First-principles data

formula, space group, system, theory, remark, calculated minimum vertical band gap [eV], lab value
Hf3SnO8, I-42m, -, DFT-PBE, -, 3.677, -
ordered Mg0.5Zn0.5O, Ima2, -, HSE06@PBE, -, 3.584, "Mg0.5Zn0.5O (alloy, P63mc): band gap = 4.5 eV (film)"
ordered Sn0.25Ge0.125Si0.625, Cm, -, DFT-HSE06, "doubtful: the step to a band edge, which was taken from another method's bands, may not hold here", 0.226, -
Cd2MgWO6, I4/m, with the lattice vectors of Sr2MgWO6, DFT-r2SCAN, -, 1.976, -
Cd2SeTe, R3m, -, DFT (LDA), doubtful: the gap is so narrow that the bands may be crossed or inverted, 0.076, -
Hg6Se3TeS2, P2, -, HSE06@PBE, -, 1.187, -
Ag3AsO3, R3c, "biaxial ε_∥ = -1%, (0001) plane", AM05, -, 2.176, -
Sr2TeSeO6, Pm, -, PW91, -, 2.771, -
NaLaZr2O6, Fm-3m, -, DFT-PBEsol, -, 2.597, -
scandium fluoride (ScF3), Pm-3m, -, SCAN, -, 7.556, -
Cd5Zn2SSe6, R3m, +1.5% biaxial strain in the (10-10) plane, DFT-PBE, -, 0.681, -
mercuric iodide (HgI2), -, isolated sheet, DFT (LDA), -, 1.740, -